{"compound": "Cu2FeSiS4", "space_group": "Pmn21", "system": "spins up-up-down-down", "method": "B1WC", "largest spin moment on one atom [μB]": 3.331, "expt.": "Cu2FeSiS4 (Pmn21): ordered moment 2.9 μB (for Fe, give or take 0.1, at 2 K, by neutron diffraction, on a powder)"}
{"compound": "cristobalite-like GeSe2", "space_group": "I-42d", "method": "PBEsol", "shear modulus (Hill average) [GPa]": 11.18, "Young's modulus (Hill average) [GPa]": 27.83, "elastic constant C11 [GPa]": 34.84, "elastic constant C12 [GPa]": -0.81, "elastic constant C13 [GPa]": 20.85, "expt.": "GeSe2 (amorphous): shear modulus 10 GPa, Young's modulus 27.5 GPa"}
{"compound": "Mn-Fe compound MnFe₃", "space_group": "Pmmn, No. 59", "method": "r2SCAN", "density of states within about 0.2 eV of the Fermi level [states/eV per atom]": 1.099, "spin polarisation near the Fermi level [%]": -35.19, "largest spin moment on one atom [μB]": 3.033}
{"compound": "chalcopyrite cadmium silicon diarsenide", "space_group": "I4̄2d, No. 122", "system": "[001] axis strained uniaxially by -2%", "method": "HSE06", "volume [Å³/atom]": 23.8}
{"compound": "Mo3Pt2Cu3", "space_group": "R32", "method": "optB88-vdW", "remark": "doubtful: it includes the strain energy of another functional's geometry", "formation energy [eV/atom]": 0.10}
{"compound": "LaY₂ScP₄ (lanthanum yttrium scandium phosphide)", "space_group": "Imma, No. 74", "system": "Imma-ordered, unlike-pair fraction 62%", "method": "PET-OMat-S (machine-learned potential)", "volume [Å³/atom]": 23.2}
{"compound": "Pb4SnS3Se2", "space_group": "I4/mmm", "system": "-1% uniaxial strain along [110]", "method": "N12", "energy relative to the unstrained cell [meV/atom]": 1.233, "uniaxial stress, positive in tension [GPa]": -1.325}
{"compound": "PdPt₃Se₈ (palladium platinum selenide)", "space_group": "R3̄, No. 148", "method": "GFN1-xTB (tight binding)", "volume [Å³/atom]": 19.8}
{"compound": "KFeSe₂ (potassium iron selenide)", "space_group": "C2/c, No. 15", "method": "HSE06", "remark": "doubtful: the k-points may have missed a band edge, or a crossing of bands", "calculated band gap [eV]": 2.03}
{"compound": "Ni3Se4", "space_group": "C2/m", "system": "on the lattice of Pd3Se4", "method": "r2SCAN", "density of states within about 0.2 eV of the Fermi level [states/eV per atom]": 0.699}
{"compound": "Zr₃Se (zirconium selenide)", "space_group": "Cmcm, No. 63", "method": "r2SCAN", "density of states within about 0.2 eV of the Fermi level [states/eV per atom]": 0.561, "shear modulus (Hill average) [GPa]": 55.05, "Young's modulus (Hill average) [GPa]": 142.8, "Poisson's ratio (Hill average)": 0.297, "longitudinal speed of sound in a polycrystal [km/s]": 5.208, "transverse speed of sound in a polycrystal [km/s]": 2.798}
{"compound": "B₆Ru₂₁Sn₂", "space_group": "Fm3̄m, No. 225", "method": "MACE-MPA-0 (machine-learned potential)", "remark": "without LO-TO splitting", "highest zone-center phonon [cm-1]": 409}
{"compound": "Ca6Cd2N", "space_group": "Fm-3m", "system": "+1% biaxial strain in the (111) plane, other dimensions held", "method": "BEEF-vdW", "density of states within about 0.2 eV of the Fermi level [states/eV per atom]": 0.809, "energy relative to the unstrained cell [meV/atom]": 1.173, "mean in-plane stress, positive in tension [GPa]": 0.688}
{"compound": "Zr-Ag-Ga compound ZrAg₂Ga", "space_group": "Fm3̄m, No. 225", "method": "r2SCAN", "lowest optical phonon at the zone centre (negative if imaginary) [cm⁻¹]": 113.2}
{"compound": "CGe₃Sn₄", "space_group": "P3m1, No. 156", "system": "applied [0001]–[11̄00] shear of +1.8%", "method": "HISS", "remark": "doubtful", "density of states within about 0.2 eV of the Fermi level [states/eV per atom]": 0.077}
{"compound": "V₂CoNi₂Si₄ (vanadium cobalt nickel silicide)", "space_group": "P3m1, No. 156", "method": "HSE06", "calculated band gap [eV]": 0.00}
{"compound": "Cr-Rh compound CrRh₄", "space_group": "I4/m, No. 87", "system": "-3% equibiaxial strain in (001), other strain components zero", "method": "PBEsol", "density of states within about 0.2 eV of the Fermi level [states/eV per atom]": 1.131, "spin polarisation near the Fermi level [%]": 4.20, "largest spin moment on one atom [μB]": 0.553, "energy relative to the unstrained cell [meV/atom]": 49.06, "mean in-plane stress, positive in tension [GPa]": -21.19}
{"compound": "Hf₄Pd₄BiSb₃ (hafnium palladium bismuth antimonide)", "space_group": "Fmm2, No. 42", "system": "constrained to the Hf₄Ni₄BiSb₃ lattice", "method": "r2SCAN+D3(BJ)", "mean distance to the nearest neighbour [Å]": 2.681, "mean distance from the Pd site to its 9 nearest neighbours [Å]": 2.774}
{"compound": "GeNSc₃", "space_group": "Pm3̄m, No. 221", "system": "P = 3 GPa", "method": "HSE06", "volume [Å³/atom]": 16.0}
{"compound": "Ti3Pt4Bi4", "space_group": "I-42m", "method": "HSE06", "formation energy [eV/atom]": -0.67}
{"compound": "AuCu₂GeTe₄", "space_group": "Aem2, No. 39", "method": "r2SCAN", "formation energy [eV/atom]": -0.11}
{"compound": "carbon dioxide-III", "space_group": "Cmce, No. 64", "method": "PBEsol+D3", "hole mass (harmonic mean over directions) [m_e]": 2.422}
{"compound": "Sr3Bi2Se6", "space_group": "R-3m", "method": "r2SCAN+D3(BJ)", "electron effective mass [m_e]": 0.29}
{"compound": "Fe₂CoAlC (iron cobalt aluminum carbide)", "space_group": "P4/mmm, No. 123", "system": "P = 1.5 GPa", "method": "OFR2", "magnetic moment [μB/atom]": 0.40}